DFT results

| formula | space group | system | method | remark | result | experimental value |
|---|---|---|---|---|---|---|
| cubic Sr₂RuAlO₆ | Fm3̄m, cubic | - | BLYP | not the ground state | DOS near E_F (about ±0.2 eV) 0.325 states/eV per atom; spin polarisation of the electronic states near the Fermi level 11.80 %; maximum atom-resolved spin moment 1.409 μB | - |
| MgCd2SSe2 | Cmc21 | - | DFT (LDA) | - | calculated electronic band gap 1.4 eV | - |
| triclinic HfPtS₄ | P1, triclinic | at 3 GPa | HSE06+D3(BJ) | - | calculated smallest valence-to-conduction band gap at the same k-point 1.467 eV | - |
| trigonal Li₂SiF₆ | P321, trigonal | on the lattice of Li2GeF6 | DFT-PBEsol | without LO-TO splitting | highest phonon wavenumber at q = 0 (without LO–TO splitting) 768 cm^-1 | - |
| triclinic AgFe₂GaTe₄ | P1, triclinic | - | PET-OMat-S (machine-learned potential) | not the ground state | formation energy from the elements 0.0 eV atom⁻¹ | - |
| rhombohedral InY₂Al₄N₇ | R3m, rhombohedral | - | DFT-PBEsol | - | electron effective mass 0.26 m_0 | - |
| hexagonal Zr₃Co₂Ga₃ | P6̄2m, hexagonal | - | DFT-PBEsol | - | formation energy from the elements -0.6 eV atom⁻¹ | - |
| monoclinic ordered BiAsSe₂Te₀.₂₅S₀.₇₅ | Pm, monoclinic | - | r2SCAN+D3(BJ) | - | calculated electronic band gap 0.4 eV | - |
| orthorhombic Zr₂Co₂Li | Immm, orthorhombic | -2% uniaxial strain along [010] | DFT-r2SCAN | doubtful: the average over energy may be far from the value at the Fermi level itself, and can even change the other way | DOS near E_F (about ±0.2 eV) 0.790 states/eV per atom | - |
| tetragonal MnCoZn₂ | I4/mmm, tetragonal | - | DFT-PBEsol | - | compression modulus 145 GPa | - |
| triclinic C₁₈H₁₄O₂S₂ | P1̄, triclinic | - | HSE06+D3 | - | calculated smallest valence-to-conduction band gap at the same k-point 1.800 eV; direction-averaged hole mass m_h (harmonic mean) 1.745 m_0 | - |
| trigonal La₂STeH₂ | P3̄m1, trigonal | +1% uniaxial strain along [1-100] | DFT-r2SCAN | - | electron effective mass 0.39 m_0 | - |
| hexagonal AuNiSn | P6̄2m, hexagonal | -0.8% biaxial strain in the (11-20) plane | WC | - | calculated electronic band gap 0.0 eV | - |
| triclinic C₆H₅BrN₂ | P1̄, triclinic | at 4 GPa | DFT (LDA) | doubtful | electron effective mass 1.75 m_0 | - |
| CoI3 | C2/m | +0.8% uniaxial strain along [010] | DFT (LDA) | - | direction-averaged hole mass m_h (harmonic mean) 1.290 m_0; E(ε) − E(0) 0.388 meV atom⁻¹; uniaxial stress σ (positive in tension) 0.559 GPa | - |
| tetragonal BePb₃S₄ | I4̄2m, tetragonal | - | DFT-r2SCAN | - | calculated smallest valence-to-conduction band gap at the same k-point 0.476 eV | - |
| hexagonal ordered Cs₀.₅Rb₀.₅LaO₂ | P6̄m2, hexagonal | -2% uniaxial strain along [1-100] | SevenNet-l3i5 (machine-learned potential) | - | volume 21 Å3/atom | - |
| tetradymite-type Sb₂SeTe₂ | - | +5.4% shear strain between [1-100] and [0001] | M05 | - | calculated electronic band gap 1.1 eV | unstrained Sb2SeTe2 (R-3m): band gap 0.34 eV (296 K, optical transmission) |
| TaCr2AlC2 | P63/mmc | - | DFT-HSE06 | - | calculated electronic band gap 0.0 eV | - |
| SrFeBi2O6 | R3 | spins 120° spiral | DFT-PBEsol | - | mean nearest-neighbour (NN) spacing 2.125 Å | - |
| tetragonal V₆IrCo | I4/mmm, tetragonal | - | MACE-MPA-0 (machine-learned potential) | - | Hill shear modulus 74.36 GPa; Hill-averaged Young's modulus 201.8 GPa; elastic stiffness constant C11 321.5 GPa; elastic stiffness constant C12 166.6 GPa; elastic stiffness constant C13 197.7 GPa; elastic stiffness constant C33 362.5 GPa | - |
| monoclinic KTlO | C2/m, monoclinic | -2.4% uniaxial strain along [010] | WC | - | calculated electronic band gap 1.1 eV | - |
| tetragonal YTaGe | P4/nmm, tetragonal | - | PET-MAD-S 1.6 (machine-learned potential) | - | elastic stiffness constant C11 117.4 GPa; elastic stiffness constant C12 124.6 GPa; elastic stiffness constant C13 41.69 GPa; elastic stiffness constant C33 137.4 GPa; elastic stiffness constant C44 54.49 GPa | - |
| trigonal VNb₂S₃Se₃ | P3m1, trigonal | - | r2SCAN+D3(BJ) | - | formation energy from the elements -1.1 eV atom⁻¹ | - |
| L12 UIn₃ | - | - | AM05+SOC | not the ground state | DOS near E_F (about ±0.2 eV) 1.939 states/eV per atom; ⟨v_F⟩ 1.115 10⁵ m/s; maximum atom-resolved spin moment 1.878 μB | ordered moment 1 μB (AuCu3 type, for U, neutron diffraction or Mössbauer) |
| PbCdTe2 | R3m | - | PET-OMat-S (machine-learned potential) | - | volume 42 Å3/atom | - |
| RbSrCl3 | P4/mbm | - | DFT-r2SCAN | - | electron effective mass 0.44 m_0 | - |
| trigonal Hf₃O | P3̄1c, trigonal | - | MN12-SX | - | calculated electronic band gap 0.0 eV | - |
| tetragonal NpNi₂Si₂ | I4/mmm, tetragonal | - | DFT-PBEsol | - | lattice parameter a 3.865 Å; c-axis lattice parameter 9.605 Å; volumetric mass density 9.503 g/cm^3; mean nearest-neighbour (NN) spacing 2.423 Å | a = 3.935, c = 9.466 Å (ThCr2Si2 type) |
| orthorhombic ordered ScSe₀.₂S₀.₈ | Immm, orthorhombic | - | DFT (LDA) | - | formation energy from the elements -2.1 eV atom⁻¹ | - |
| V2Au2Al3Ga | Fmmm | - | PET-MAD-S 1.6 (machine-learned potential) | - | volume 15 Å3/atom | - |
| rhombohedral AgInSe₂ | R3̄m, rhombohedral | - | HISS | doubtful | calculated smallest valence-to-conduction band gap at the same k-point 0.687 eV | AgInSe2 (chalcopyrite, I-42d): band gap 1.24 eV (direct) |